Computed values

| Compound | Symmetry | Case | Theory | Remark | Result | experimental value |
|---|---|---|---|---|---|---|
| La2ScSn2 | Immm | - | HSE06 hybrid DFT | - | θD from elastic constants 276.3 K | - |
| C4H9NO4Se | Pc | -0.8% biaxial strain in the (001) plane | HSE06+D3(BJ) | doubtful | conduction-band effective mass 2.60 m₀ | - |
| Y2OsPt3Si4 | P-4m2 | - | DFT (PBEsol) | - | density of electronic states g(E) within roughly 0.2 eV on either side of the Fermi level 0.322 states/eV per atom; Hill shear modulus 76.61 GPa; modulus of elasticity (Hill average) 201.5 GPa; elastic stiffness constant C11 282.5 GPa; elastic stiffness constant C12 124.8 GPa; elastic stiffness constant C13 138.2 GPa | - |
| PtAuO2 | P2/m | - | mBEEF | - | density of electronic states g(E) within roughly 0.2 eV on either side of the Fermi level 0.317 states/eV per atom | - |
| C6H8Br4Hg2N2 | P-1 | constrained to the C6H8Cl4Hg2N2 lattice | HSE06+D3(BJ) | - | computed band gap Eg 3.46 eV | - |
| In2AgAu3Sn3 | P3m1 | [11-20], [0001] shear strain component = +4.5% | r²SCAN+SOC | doubtful | density of electronic states g(E) within roughly 0.2 eV on either side of the Fermi level 0.299 states/eV per atom | - |
| C18H10Cl2O2Se2 | P2_1/c | - | DSH | - | computed Eg^dir 2.782 eV | - |
| TmZnAl | P6_3/mmc | - | MACE-MPA-0 (machine-learned potential) | - | cell volume per atom 19.9 Å^3/atom | - |
| Cs2LiYI6 | Fm-3m | - | HSE06 hybrid DFT | - | cell volume per atom 43.5 Å^3/atom | - |
| CsRbF4 | P4/mmm | - | r²SCAN+SOC | doubtful: it includes the strain energy of another functional's geometry | total energy with respect to the Cmmm-ordered phase -0.537 meV atom⁻¹ | - |
| EuMg5 | P6/mmm | - | r2SCAN meta-GGA | - | cell volume per atom 26.7 Å^3/atom | EuMg5 (P63/mmc): volume = 28.07 Å³/atom (diffraction) |
| SrB2S4 | I4/m | - | DD-RSH-CAM | - | computed band gap Eg 4.33 eV | - |
| Cr3C2 | Cmcm | +3% (001) biaxial strain | HSE12 | - | density of electronic states g(E) within roughly 0.2 eV on either side of the Fermi level 0.398 states/eV per atom | - |
| Au7Li | I4/mmm | - | PET-OMat-S (machine-learned potential) | - | cell volume per atom 17.4 Å^3/atom | - |
| Ru6BSi2 | P-62m | - | r2SCAN meta-GGA | - | cell volume per atom 12.3 Å^3/atom | - |
| BaMgO2 | P4/nmm | - | SevenNet-l3i5 (machine-learned potential) | - | cell volume per atom 15.7 Å^3/atom | - |
| HgGeTeO6 | P312 | - | r2SCAN meta-GGA | doubtful: two programs disagree under PBEsol | computed band gap Eg 1.27 eV | - |
| FeMgSe | P-3m1 | - | r²SCAN+D3(BJ) | - | volumetric mass density 4.255 g/cm^3; mean NN distance 2.419 Å; a 4.134 Å; unit-cell parameter c 8.390 Å; average Mg-site bond length (10 nearest neighbors) 2.907 Å | - |
| Y3GaSe4S2 | P1 | +3.6% biaxial strain in the (001) plane | DFT (PBEsol) | - | energy relative to the unstrained structure 18.04 meV atom⁻¹; avg. in-plane stress (+ = tension) 3.274 GPa | - |
| NiPtAg4Cu10 | Pm | [001] axis strained uniaxially by -1.5% | EAM (force field) | - | energy relative to the unstrained structure 1.495 meV atom⁻¹; applied uniaxial stress (σ > 0 for tension) -2.347 GPa | - |
| Ru4CoIr7 | C2 | [010] axis strained uniaxially by -1.2% | DFT (PBEsol) | - | cell volume per atom 13.4 Å^3/atom | - |
| GeHfS2Te2 | P-3m1 | - | rev-vdW-DF2 | - | density of electronic states g(E) within roughly 0.2 eV on either side of the Fermi level 0.310 states/eV per atom | - |
| Cs3ScF6 | Fm-3m | constrained to the Cs3TbF6 lattice | r2SCAN meta-GGA | - | conduction-band effective mass 0.49 m₀ | - |
| RaO | P63/mmc | - | DFT (PBEsol) | - | volumetric mass density 9.170 g/cm^3; mean NN distance 2.801 Å; a 3.879 Å; unit-cell parameter c 6.728 Å; d_min(Ra–any atom) 2.801 Å | - |